According to r2SCAN, β-CuCl has a lattice constant a of 3.764 Å, a lattice constant c of 6.266 Å, a density of 4.277 g/cm³, a mean distance to the nearest neighbour of 2.301 Å and a shortest distance between two atoms of 2.301 Å. In experiments on it, a = 3.91, c = 6.42 Å (wurtzite, high-temperature phase). In experiments on CuCl (nantokite, F-43m), the density is 4.134 g/cm³ (X-ray density). According to PBE, SbNbTe4 (P2/m) has a density of states within about 0.4 eV of the Fermi level of 0.479 states/eV per atom. According to PBEsol, ordered Hf0.5Ti0.5O2 (100) (Pmn2_1) (5.8 Å slab) has a mean distance to the nearest neighbour of 1.834 Å, a distance between the film's outermost nuclei of 5.150 Å and a shortest distance between two atoms of 1.799 Å. According to PBE0@PBE, a 2D sheet of SnPtS4 has an electron affinity of 4.28 eV. According to PBEsol, Hf2PtNiSn2 (R3m) has a calculated smallest direct gap of 1.114 eV. At the LDA level, rock-salt ScC (Fm-3m) shows a volume of 12.2 Å³ per atom. At the PBE level, wurtzite GaP (P63mc) shows a volume of 20.9 Å³ per atom. As measured, GaP (F-43m) has a volume of 20.24 Å³/atom (diffraction). According to rSCAN, Zr8Nb4CN11 (P-3m1) has a density of states within about 0.4 eV of the Fermi level of 0.343 states/eV per atom. At the PBEsol level, a (100)-cut slab of ordered W0.5Mo0.5Si2 (~8 Å thick ({001} of the parent tetragonal lattice), outermost Si replaced by Ge) shows a density of states within about 0.2 eV of the Fermi level of 0.591 states/eV per atom. At the LDA level, the (010) surface of orthorhombic PtSi (Pnma) (9.0 Å film) shows a mean distance to the nearest neighbour of 2.370 Å, a distance between the film's outermost nuclei of 7.162 Å and a shortest distance between two atoms of 2.329 Å. At the PBE level, an Ag_Cd center in Cu2Cd Laves phase (P6_3/mmc) (25% Ag doping) shows a lattice constant a of 5.035 Å, a lattice constant c of 8.068 Å, a mean distance from the doped site to its 16 nearest neighbours of 2.958 Å and a change in volume per atom of -1.353 %. At the HSE06@PBE level, Tl2SnCl6 (Fm-3m) shows a calculated band gap of 3.73 eV. At the PBE0@PBE level, a 2D sheet of ordered W0.75Mo0.25S1.75Te0.25 (Cm) (2 ML) shows a calculated smallest direct gap of 2.474 eV. According to r²SCAN+D4, CaMgF4 (P4/mmm) (remark: doubtful: it includes the strain energy of another functional's geometry) has an energy of mixing from CaF2 and MgF2 in the Fm-3m structure of 51.99 meV/atom. According to LDA, 9R-ZnS (11-20) (3.7 Å slab) has an ionization potential of 6.37 eV. When ZnS (phase not stated) is measured, the ionisation energy is 7.5 eV. According to PET-OMat-S (machine-learned potential), PdAuSn2 (11-20) (P-3m1) (8.3 Å slab) has a surface energy of 0.64 J/m².